monoclinic Al10Co4TaTi (space group No. 12); EAM (force field); average volume per atom: 15.1 Å³ per atom
MgAg2Cu (space group I4/mmm); r2SCAN+D3(BJ); average volume per atom: 15.6 Å³ per atom
monoclinic AlNa2ScSe3Te (space group No. 12); PET-OMat-S (machine-learned potential); average volume per atom: 24.3 Å³ per atom
tetragonal AgAlCoTi (space group No. 99); r2SCAN; average volume per atom: 14.2 Å³ per atom
monoclinic As2In2ORb2 (space group No. 12); MACE-MPA-0 (machine-learned potential); average volume per atom: 28.1 Å³ per atom
monoclinic Cd2Hg2S3Se (space group No. 6); HSE06; average volume per atom: 26.6 Å³ per atom
tetragonal Cd2S3Sn2Te (space group No. 99); PBEsol; average volume per atom: 23.7 Å³ per atom
tetragonal AgAlGaNaO4 (space group No. 82); LDA; average volume per atom: 12.4 Å³ per atom
tetragonal In6S12SeTe2 (space group No. 87); PBEsol; average volume per atom: 24.7 Å³ per atom
monoclinic AuBa4PSSe (space group No. 6); PET-OMAD-S (machine-learned potential); average volume per atom: 34.3 Å³ per atom
orthorhombic AlC2GaNb6 (space group No. 38); r2SCAN; average volume per atom: 14.9 Å³ per atom
Si3GeS4 (space group Cm); rVV10; average volume per atom: 23.0 Å³ per atom
orthorhombic Co4GeHf2Si3 (space group No. 38); HSE06; average volume per atom: 13.2 Å³ per atom
monoclinic AlTl8 (space group No. 12); PBEsol; average volume per atom: 27.5 Å³ per atom
monoclinic Au4BaSn2Sr3 (space group No. 5); PET-MAD-S 1.6 (machine-learned potential); average volume per atom: 28.2 Å³ per atom
tetragonal AuBa2La (space group No. 99); PET-MAD-S 1.6 (machine-learned potential); average volume per atom: 41.2 Å³ per atom
monoclinic AgCu7La2Si4 (space group No. 8); PBEsol; average volume per atom: 15.7 Å³ per atom
La2CuPd5Ni4 (space group Cmmm); PBEsol; average volume per atom: 16.0 Å³ per atom
monoclinic AlCo2MnSc2 (space group No. 12); PBEsol; average volume per atom: 14.2 Å³ per atom
In2Al2PSbAs2 (space group Cmm2); MACE-MPA-0 (machine-learned potential); average volume per atom: 27.0 Å³ per atom
Hf2ZrTi7Zn10 (space group I4mm); PET-OMat-S (machine-learned potential); average volume per atom: 16.4 Å³ per atom
monoclinic B4Pd5Pt (space group No. 5); r2SCAN; average volume per atom: 12.1 Å³ per atom
orthorhombic IrSn (space group No. 63); BEEF-vdW; average volume per atom: 20.2 Å³ per atom [expt.: IrSn (P63/mmc): volume = 19.05 Å³/atom (diffraction)]
monoclinic Ge4SnTe5 (space group No. 8); PET-OMat-S (machine-learned potential); average volume per atom: 29.4 Å³ per atom